Simulation summary

When VO5S (P4/n) is measured, the volume is 11.48 Å³/atom (diffraction). According to r2SCAN+rVV10, alpha-VO5S has a V/N of 11 Å³ per atom. In the lab, Li2O2 (P63/mmc) shows an optical gap of 3.0 eV (powder, 295 K, UV/Vis diffuse reflectance). At the DFT-HSE06 level, Li2O2 [P-62m] shows a calculated min. direct gap of 5.20 eV. According to DFT-r2SCAN, MnFe4Si3 [Cmcm] has a formation energy of -0.3 eV per atom. According to DFT-r2SCAN, Pr2O2(CN2) [P-3m1] has a crystal elongation from the Wulff construction of 1.41, a Wulff shape flatness of 1, a percentage of total facet area from the dominant form in the equilibrium morphology of 92 %, a surface energy weighted by Wulff facet area fractions of 0.69 J/m^2, a nanoparticle formation energy (size 5 nm) of -2.130 eV per atom and a Wulff crystal sphericity of 0.82. At the r2SCAN+U, at the ground state's structure level, Al2SrGe2O8 [P-3] shows an estimated depth of the Ce³⁺ 5d level below the conduction band edge of 0.55 eV. According to DFT-r2SCAN, Cu2Fe13Si4 [Cmcm] has a V/N of 11 Å³ per atom. At the DFT-r2SCAN level, the (11-20) facet of SnZnRu2 [P6_3/mmc] (remark: on (11−20), O next to Zn, H to Ru) shows an energy barrier for H2O dissociation from the molecularly adsorbed state (r²SCAN) of 0.43 eV and an ETS(H2O dissociation, r²SCAN) of -0.06 eV. At the r2SCAN+rVV10 level, Ca3GeSe3S [R3m] shows a bulk modulus B of 58 GPa. At the DFT-r2SCAN level, the (001) facet of Sr2TeF2 [I4/mmm] shows a surface energy per unit area of 0.7 J/m^2. At the DFT-r2SCAN level, Mn5AlB6 [P21/m] shows a γ (most stable face and termination) of 1.86 J/m^2, a WF of the most easily formed facet in its most stable termination of 4.29 eV and an Al fraction of the lowest-energy surface in top view of 29 %. According to r2SCANh, Ag31AuS8O32Te8 [R3] has a V/N of 17 Å³ per atom. According to r2SCAN+rVV10, InZn2AsTe2 [P3m1] has a ρ of 5.66 g cm⁻³, a formation energy with respect to competing phases of 9 meV atom⁻¹ and a cohesive energy (E_coh) of 2.81 eV per atom. At the r2SCAN+rVV10, without spin-orbit coupling, averaged at 300 K, over all directions level, RbAg2VO4 [I-42m] shows an average hole effective mass of 1.29 m0. According to r2SCAN+U, AlNi2KO6 [P6_3/m] has a G-modulus of 41 GPa and a modulus of elasticity of 103 GPa. According to r2SCAN+rVV10, Sn2Y2BaSe [Pmmn] has a V/N of 30 Å³ per atom. At the DFT-r2SCAN level, Co3Ge [Fm-3m] shows a ρ of 9.18 g cm⁻³, a formation energy with respect to competing phases of 34 meV atom⁻¹, a cohesive energy (E_coh) of 4.53 eV per atom and a Fermi-level density of states of 0.74 per eV per atom. At the DFT-r2SCAN level, Hf3Sc4O12 [P-1] shows a calculated bandgap energy of 4.8 eV. At the DFT-HSE06 level, ReNb3AgY11O28 [P1] shows a calculated Eg^SOC of 1.57 eV, a ρ of 5.67 g cm⁻³ and a formation energy with respect to competing phases of 41 meV atom⁻¹. According to DFT-r2SCAN, Zr26Ca2Na8N39 [P1] has a V/N of 14 Å³ per atom. According to r2SCAN+rVV10, Hg4TeSeS2 [I-42m] has a ρ of 7.79 g cm⁻³, a formation energy with respect to competing phases of 45 meV atom⁻¹, a cohesive energy (E_coh) of 1.97 eV per atom and a Fermi-level density of states of 0.01 per eV per atom. According to DFT-r2SCAN, the (10-10) surface of Ce3CdAlS7 [P63] (remark: on (10−10), C next to Cd, H to Cd and S) has an energy barrier for CH4 dissociation from the molecularly adsorbed state (r²SCAN) of 1.62 eV, a DFT-r2SCAN reaction barrier for CH4 dissociation starting from the free molecule and clean surface of 1.43 eV and an ETS(CH4 dissociation, r²SCAN) of 1.43 eV. At the r2SCAN+rVV10 level, the (0001) facet of AgI [P-3m1] shows an ionization potential of 5.9 eV. At the DFT-r2SCAN level, Cr46Rh7Al6 [I4/mmm] shows a ρ of 7.04 g cm⁻³, a formation energy with respect to competing phases of 50 meV atom⁻¹, a cohesive energy (E_coh) of 3.92 eV per atom and a Fermi-level density of states of 0.26 per eV per atom. According to DFT-HSE06, Rb3BO3 [P2_1/c] has a calculated bandgap energy of 4.2 eV. According to DFT-r2SCAN, OsPrSi [I4_1md] has a ρ of 9.34 g cm⁻³, a formation energy with respect to competing phases of 189 meV atom⁻¹ and a Fermi-level density of states of 1.01 per eV per atom. At the DFT-r2SCAN level, HfY4N5 [R-3m] shows a V/N of 14 Å³ per atom. At the DFT-HSE06 level, RhEr2K3S6 [C2/m] (remark: 4f levels left out) shows a calculated min. direct gap of 2.96 eV and a calculated Eg^SOC of 2.81 eV. At the DFT-r2SCAN level, Be2TeO5 [C2/c] shows a total magnetic moment per atom of 0.0 μB/atom. According to DFT-r2SCAN, the (010) facet of orthorhombic NiYO3 has a surface energy per unit area of 1.5 J/m^2. At the DFT-r2SCAN level, Sn2KI4Br [I4/mcm] shows a ρ of 4.75 g cm⁻³, a formation energy with respect to competing phases of 18 meV atom⁻¹ and a cohesive energy (E_coh) of 2.59 eV per atom. At the DFT-r2SCAN level, PdBi2 [Pnnm] shows a formation energy of -0.2 eV per atom. At the DFT-r2SCAN level, Th4C3N [R-3m] shows a V/N of 19 Å³ per atom.